Simulation summary

Task: estimate the HSE12+SOC result for the monoclinic GaN4Sc3 (010) surface (C2/m) (6.2 Å thin film).
Answer: computed band gap 2.86 eV

Q: What does rVV10 give for rhombohedral GeInTe (R-3m)?
A: The bulk modulus is 29 GPa.

Q: What does PBEsol give for the orthorhombic Ca3N3Ta (001) surface (Cmcm) (12.7 Å thin film)?
A: The computed band gap is 0.38 eV.

Task: estimate the PBEsol+D3(BJ) result for a neutral Ga vacancy (next to 1 As, 2 P and 1 Sb) in Ga8P6AsSb (Amm2) (32-atom cell, from the pure elements) (remark: doubtful: it includes the strain energy of another functional's geometry).
Answer: defect formation energy 2.71 eV

Q: What does HSE06 give for As substituting for S in MgAg2TiS4 (I-4) (1 in 16)?
A: The lattice constant a is 5.782 Å, the lattice constant c is 11.07 Å, the mean distance from the doped site to its 4 nearest neighbours is 2.559 Å and the change in volume per atom is 0.858 %.

Q: What does PBEsol give for monoclinic Mg6SSe4Te (Cm)?
A: The mean electron mass is 0.20 electron masses.

Q: What does PET-OMat-S (machine-learned potential) give for triclinic Ag2CdGeS3Te (P1)?
A: The transverse speed of sound in a polycrystal is 1.715 km/s and the elastic Debye temperature is 194.3 K.

Q: What does r²SCAN give for the neutral oxygen vacancy (next to 1 Ir and 1 W) in orthorhombic IrO5W (Amm2) (28 atoms per supercell, pure elements as reference)?
A: The defect formation energy is 3.72 eV.

Q: What does PBEsol give for the (010) surface of RbHS (P21/m) (20.2 Å film)?
A: The electron affinity is 1.76 eV.

Q: What does PBEsol give for substitutional cobalt on the manganese site in τ-manganese aluminum (P4/mmm) (1/16 substitution)?
A: The density of states within about 0.4 eV of the Fermi level is 0.627 states/eV per atom, the spin polarisation near the Fermi level is -44.65 % and the largest spin moment on one atom is 2.333 μB.

Q: What does r²SCAN give for the monoclinic Ca2Ga3Ni2 (100) surface (C2/m) (8.9 Å thin film)?
A: The density of states within about 0.2 eV of the Fermi level is 0.624 states/eV per atom.

Q: What does PBEsol give for a neutral O interstitial in BaCaAu10 (Pmmm) (24-atom cell)?
A: The density of states within about 0.4 eV of the Fermi level is 0.293 states/eV per atom.

Q: What does rVV10 give for the (010) surface plane of monoclinic aluminum(III) oxide (Al2O3) (P2_1/c) (6.0 Å thin film)?
A: The computed band gap is 3.68 eV.
In the lab, bulk Al2O3 (phase not stated) shows a band gap of 8.8 eV.

Task: estimate the r²SCAN result for a neutral Co vacancy (site 2 of 4) in TiNb3Co8 (P3m1) (36-atom cell, from the pure elements) (remark: doubtful).
Answer: defect formation energy 2.02 eV

Task: estimate the PBEsol result for AgAu5Cu (Imm2).
Answer: bulk modulus 164 GPa

Task: estimate the r2SCAN+D3(BJ) result for the orthorhombic CaNbO3 (001) surface (10.9 Å thin film).
Answer: work function 2.81 eV

Q: What does r²SCAN give for the cubic Rh3W (111) surface (Pm-3m) (11.0 Å thin film)?
A: The surface energy is 2.39 J/m².

Q: What does HISS give for a (110) film of PdAuIn2 (about 12 Å thick, with Ag for the outermost In)?
A: The density of states within about 0.2 eV of the Fermi level is 0.232 states/eV per atom.

Q: What does r2SCAN+SOC give for substitutional magnesium on the tantalum site in L12 Rh3Ta (1/8 substitution)?
A: The substitution energy is 1.46 eV.

Q: What does r²SCAN give for tetragonal PtV2 (I4/mmm)?
A: The lattice constant a is 2.654 Å, the lattice constant c is 11.89 Å, the density is 11.78 g/cm³, the mean distance to the nearest neighbour is 2.654 Å and the shortest distance between two atoms is 2.654 Å.

Q: What does mBJ give for Pb substituting for Ge (6-fold site) in BaGe7P12 (R-3) (7.14% Pb)?
A: The computed widest gap near the Fermi level is 1.182 eV and the computed gap between filled and empty levels is 1.182 eV.
As measured, undoped BaGe7P12 (R-3) has a band gap of 1.6 eV (powder, diffuse reflectance).

Q: What does HSE06 give for the tetragonal CuIn2PSe2 (100) surface (I-4m2) (8.2 Å thin film)?
A: The ionization potential is 5.20 eV.

Q: What does LDA give for a sheet of WSnS4 (C2/m) (1 layer) (remark: doubtful)?
A: The work function is 6.14 eV.

Q: What does HSE12 give for the tetragonal Mo4Ta5 (101) surface (I4/mmm) (12.1 Å thin film)?
A: The density of states within about 0.2 eV of the Fermi level is 0.557 states/eV per atom.

Task: estimate the PBEsol result for the monoclinic CoInTi2 (100) surface (C2/m) (12.3 Å thin film).
Answer: computed band gap 0.00 eV

Task: estimate the HSE06 result for a neutral Cu-on-Pt antisite (next to 11 Cu and 1 Pt) in Pt3Cu8 (C2/m) (33-atom cell, Pt-rich) (remark: doubtful: it includes the strain energy of another functional's geometry).
Answer: defect formation energy 0.59 eV

Q: What does PBEsol give for monoclinic BaO8Sn2Sr3 (Cm)?
A: The energy of formation is -2.50 eV per atom.

Task: estimate the r²SCAN result for the orthorhombic Nb8Pd (001) surface (Fmmm) (13.7 Å thin film).
Answer: mean distance to the nearest neighbour 2.769 Å, distance between the film's outermost nuclei 11.37 Å and shortest distance between two atoms 2.726 Å

Task: estimate the r²SCAN result for tetragonal AuNi2Pd3Zn6 (I4mm).
Answer: volume 13.4 Å³ per atom

Task: estimate the PET-MAD-S 1.6 (machine-learned potential) result for tetragonal AuCu4 (I4/mmm).
Answer: volume 12.8 Å³ per atom

Q: What does r²SCAN give for a neutral copper interstitial in orthorhombic AsCuSe (Pnma) (simulation box of 24 atoms)?
A: The largest shift of a host atom is 0.111 Å.

Task: estimate the PBEsol result for orthorhombic AgGa2Pd6 (Fmmm).
Answer: volume 14.6 Å³ per atom